DFT results

## AcCoO3 (space group Pm-3m)
r²SCAN+U results
largest local moment: 2.03 μB
Js: 0.39 T
absolute DOS spin polarization at EF: 100 %
energy by which FM order is favored over the best competing order: 46 meV per magnetic atom

## Li3PO4 (lithium phosphate) (space group I-42m, tetragonal), (213) face
r2SCAN results
remark: may be polar
E_surf: 1.06 J/m^2

## (0001) Hf2SeBr2 surface (space group P63/mmc, hexagonal)
r²SCAN+D4 results
work function: 3.00 eV

## FeRuO4 (space group I41md, tetragonal)
r²SCAN+U results
compression modulus: 213 GPa

## (110) Cs2MgGe4 surface (space group F-43m, cubic)
r2SCAN results
E_surf: 0.39 J/m^2

## Co2O3 (cobalt(III) oxide) (space group C2/m, monoclinic)
r2SCAN results
shear modulus: 70 GPa
modulus of elasticity in tension: 186 GPa

## KCuMoO4(OH) (space group Pnma, orthorhombic)
r2SCAN results
largest local moment: 0.65 μB
Js: 0.00 T
energy by which FM order is favored over the best competing order: -22 meV per magnetic atom

## AuGeN (space group Pca21)
r2SCAN results
V/N: 15.7 Å^3/atom

## LiFeAlH6 (space group P312, trigonal)
r2SCAN results
V/N: 9.6 Å^3/atom

## orthorhombic PrFeO3
r²SCAN+U results
formation enthalpy: -2.78 eV per atom
observed: formation enthalpy -1365 kJ/mol, or -2.829 eV/atom (compiled experimental thermochemistry)

## Al4O5 (space group R-3m, rhombohedral)
r2SCAN results
density ρ: 2.95 g/cm³
formation energy ΔEcp relative to the most competing phases: 305 meV per atom
E_coh per atom: 5.93 eV per atom
DOS at the Fermi level: 0.00 per eV per atom

## ZrMnAu2 (space group P21/m, monoclinic)
r2SCAN results
calculated band-gap energy: 0.00 eV

## Ag2(BF4)F2 (space group Pm, monoclinic)
r²SCANh results
magnetic moment per atom: 0.00 μB per atom

## Sr3MgTcO6 (space group R-3c, rhombohedral)
r2SCAN results
largest local moment: 1.65 μB
Js: 0.00 T
energy by which FM order is favored over the best competing order: -30 meV per magnetic atom

## Fe3As (space group P63/mmc, hexagonal)
r2SCAN results
formation enthalpy: -0.02 eV per atom

## BiCu3SnS4 (space group P1, triclinic)
r²SCAN+rVV10 results
V/N: 20.8 Å^3/atom